Simulation summary

| compound | space group | system | functional | remark | result | experimental value |
|---|---|---|---|---|---|---|
| Ti$_{4}$WSb | P4/mmm | - | the learned potential PET-MAD, at its own relaxed structure and not DFT's | - | equilibrium volume predicted by a machine-learned interatomic potential 17.19 Å^3/atom; MLIP formation energy (MLIP-relaxed structures) -0.184 eV per atom; MLIP energy above competing phases (MLIP-relaxed structures) 156 meV per atom | - |
| Li$_{4}$Ir$_{2}$PdPt$_{2}$ | R$\bar{3}$m | - | r2SCAN+rVV10, from the Fermi surface | - | mean intraband plasma frequency 6.07 eV | - |
| Na$_{2}$Ca$_{2}$I$_{3}$Br$_{3}$ | R32 | - | r²SCAN | - | net magnetic moment μ 0.0 μ_B/atom | - |
| Mg$_{2}$SnCl$_{6}$ | P$\bar{3}$1m | - | the Bethe-Salpeter equation (on r2SCAN's bands) | - | S$_{1}$ exciton binding energy (BSE) 0.805 eV; splitting between the lowest singlet and the lowest bright exciton 0.000 meV; total oscillator strength of the lowest bright exciton 0.48 per nm³; lowest bright exciton oscillator strength for optimally polarised light 1.4 per nm³; ΔE$_{ST}$ 1104.2 meV | - |
| RbPS$_{2}$Cl$_{2}$ | C2/c | - | HSE06 | - | calculated direct band gap 3.38 eV | - |
| KAu$_{3}$S$_{2}$ | P$\bar{3}$m1 | - | r2SCAN+rVV10, averaged at 300 K | - | mean hole effective mass m$_{h}$* 0.46 m_e | - |
| Na$_{3}$O(NO$_{2}$) | Amm2 | start: HSE06 | GW (G0W0@HSE06) | - | calculated band gap 4.3 eV | - |
| NaMnFeAs$_{2}$ | I$\bar{4}$m2 | - | r²SCAN | - | largest atomic magnetic moment 3.52 Bohr magnetons; magnetic polarization J 0.00 T; abs(P(E$_{F}$)) 48 %; ferromagnetic stabilization energy relative to the lowest competing magnetic order -250 meV per magnetic atom | - |
| ThZrBr8 | C2 | - | an independent-particle absorption spectrum (r2SCAN+rVV10, shifted to HSE06's gap) | - | birefringence (λ = 589 nm) 0.107; refractive index at 589 nm 2.06; calculated absorption onset offset E$_{onset}$ − E$_{g}$ 0.22 eV | - |
| Ca3AsN | P63/mmc | - | r2SCAN+rVV10 | without LO-TO splitting | highest phonon wavenumber at q = 0 (without LO–TO splitting) 647 1/cm | - |
| rhombohedral ZnIn2S4 | R3m | - | r²SCAN | - | r²SCAN mean hole effective mass m$_{h}$* 0.83 m_e; m*$_{DOS}$,e 0.17 m_e; minimum directional electron effective mass 0.16 m_e; maximum directional electron effective mass 0.19 m_e; CB to CB+1 separation ΔE at the CBM k-point 1.55 eV; valence-band DOS effective mass 2.43 m_e | - |
| CaZn | Pm$\bar{3}$m | wavelength: 633, thickness: 10 | r²SCAN | - | minimum plasma energy over polarizations 6.39 eV; first plasmon energy 9.82 eV; width of the spectral range with hyperbolic behavior 0.00 eV | - |
| Cr$_{2}$AlC MAX phase | P6$_{3}$/mmc | - | r²SCAN | - | atomic volume 11 Å^3/atom | - |
| CsHgI$_{3}$ | Pmm2 | - | r2SCAN+rVV10 | - | calculated band gap 1.6 eV | - |
| Ga$_{12}$P$_{10}$Se$_{2}$S | Cm | - | HSE06 | - | calculated direct band gap 2.02 eV; theoretical density 4.19 g/cm3; formation energy with respect to competing phases 9 meV per atom | - |
| WMoTe$_{4}$ | P$\bar{6}$m2 | - | optB86b-vdW | - | theoretical density 8.54 g/cm3; formation energy with respect to competing phases 18 meV per atom | - |
| Ir2Te2IBr | Pmm2 | - | r2SCAN+rVV10 | - | calculated band gap 0.0 eV | - |
| MoAlSi | P4/nmm | - | r²SCAN | - | net magnetic moment μ 0.2 μ_B/atom | - |
| KNaCeTeO$_{6}$ | R3 | - | HSE06 | - | calculated band gap 3.9 eV | - |
| Na$_{2}$LiAlF$_{6}$ | R3 | - | r2SCAN+rVV10 | - | atomic volume 11 Å^3/atom | Na2LiAlF6 (P21/c): volume 10.65 Å³/atom (diffraction) |
| WSeBr$_{4}$ | Cc | - | HSE06 | - | calculated band gap 1.9 eV | - |
| Sc$_{3}$CS$_{2}$ | P$\bar{3}$m1 | - | r²SCAN | - | r2SCAN resistivity of a square wire of width 8 nm at 300 K 43.0 micro-ohm cm; electron–phonon resistivity ρ$_{e}$-ph at 300 K times mass density 82.7 μΩ cm g/cm³ | - |
| HfTiTc | I4mm | - | r²SCAN | - | theoretical density 10.25 g/cm3; formation energy with respect to competing phases 34 meV per atom; atomization energy per atom 6.13 eV per atom; total DOS at the Fermi energy 0.59 per eV per atom | - |
| LiF | P6$_{3}$/mmc | - | r²SCAN | without LO-TO splitting | highest phonon wavenumber at q = 0 (without LO–TO splitting) 659 1/cm | LiF (Fm-3m): highest zone-centre phonon 305.2 cm⁻¹ |